Calculated properties

DFT (PBEsol) run on RuCo2NiSi2 [P3m1, #156] finished: mean atomic volume = 11.0 A^3/atom
PBEsol0 run on SrCaAg2AsP [P-3m1, #164], under biaxial strain of +3% in the (0001) plane finished: theoretical energy gap = 0.97 eV
GLLB-SC run on Rb2TeBr2Cl2I2 [C2/m], -1.5% uniaxial strain along [010] finished: theoretical lowest direct bandgap = 3.403 eV
r2SCAN+D3(BJ) run on Au2Bi2O2SSe [P4mm] finished: CBM effective mass = 0.26 m_0
PET-OMat-S (machine-learned potential) run on Mn2FeAl3 [P4/mmm, #123], under biaxial strain of +1% in the (001) plane finished: energy relative to the unstrained structure = 0.565 meV per atom, mean in-plane normal stress in the tension-positive convention = 0.739 GPa
r2SCAN meta-GGA run on Co3Pt5 [Cmmm, #65], FM spin arrangement (remark: doubtful: the run may have ended in a false, metastable or unconverged electronic or spin state) finished: a-axis length = 7.641 Å, b = 7.678 Å
HISS run on SrLaVO4 [Cmmm, #65] finished: maximum local spin moment = 1.609 Bohr magnetons
HSE06+D3(BJ) run on C10H8Cl2CuI2N2 [P-1, #2], uniaxial [100] strain of +1.5%, laterally clamped finished: magnetic moment per atom = 0.04 μB/atom
vdW-DF-cx run on Pd4Co3Sn2 [C2/m, #12] finished: magnetic moment per atom = 0.53 μB/atom
SevenNet-l3i5 (machine-learned potential) run on PdPt3Sn8 [Pm-3m] finished: mean atomic volume = 23.5 A^3/atom
DFT (PBEsol) run on Sc2SO5 [P1, #1], at p = 5 GPa finished: theoretical energy gap = 3.43 eV
r2SCAN meta-GGA run on MnAl2Ge [Cmcm, #63], under biaxial strain of -1.5% in the (010) plane finished: electronic density of states near the Fermi level (within about 0.2 eV) = 0.199 states/eV per atom, spin polarisation in the vicinity of the Fermi level = 35.38 %, maximum local spin moment = 1.062 Bohr magnetons
rMS-RPBEl run on tungsten(IV) oxide [C2/c, #15] finished: electronic density of states near the Fermi level (within about 0.2 eV) = 0.328 states/eV per atom
DFT (PBEsol) run on TiSi3O8 [P2/m, #10] finished: mean atomic volume = 8.6 A^3/atom
PET-OMAD-S (machine-learned potential) run on Au5In4Bi [P3m1, #156] finished: lowest q = 0 optical phonon frequency ν_opt (minus sign if imaginary) = 20.60 cm-1
PET-OMat-S (machine-learned potential) run on La9Fe2Sn3 [P-3m1, #164] (remark: without LO-TO splitting) finished: highest optical phonon frequency at Γ = 164 cm-1
r2SCAN+rVV10 run on magnesium scandium sulfide [R-3m, #166] finished: directionally averaged hole effective mass (harmonic mean) = 1.745 m_0
rigid-ion Morse (force field) run on barium metastannate [R-3m, #166] finished: mean atomic volume = 15.6 A^3/atom [measured: BaSnO3 (Pm-3m): volume = 13.87 Å³/atom (diffraction)]
HSE06 hybrid DFT run on CoGaB2O6 [R-3, #148], AFM, alternating (10-10) planes finished: magnetic moment per atom = 0.00 μB/atom
HSE06 hybrid DFT run on RbCeS2 [R-3m], +2.25% shear strain between [11-20] and [0001] finished: maximum local spin moment = 0.983 Bohr magnetons
HSE06 hybrid DFT run on ZrMnIrGe [F-43m, #216] finished: mean atomic volume = 14.8 A^3/atom
r2SCAN meta-GGA run on BiInO3 [Pna21], +1.6% uniaxial strain along [010], other dimensions held (remark: doubtful) finished: CBM effective mass = 0.93 m_0
mTASK run on WNb2S6 [P-6m2, #187], at p = 2 GPa finished: electronic density of states near the Fermi level (within about 0.2 eV) = 0.521 states/eV per atom
MACE-MPA-0 (machine-learned potential) run on HfTiZr2O2 [Cm, #8] finished: arithmetic mean of the Voigt and Reuss shear moduli = 74.68 GPa, VRH Young's modulus = 196.4 GPa, highest Γ-point phonon frequency of the simulation cell = 375.9 cm-1, total energy minus that of the Pm configuration in which 46% of pairs are unlike = -0.206 meV per atom, Poisson's ratio (Voigt–Reuss–Hill average) = 0.315, longitudinal wave speed c_L in a polycrystal = 5.838 km s⁻¹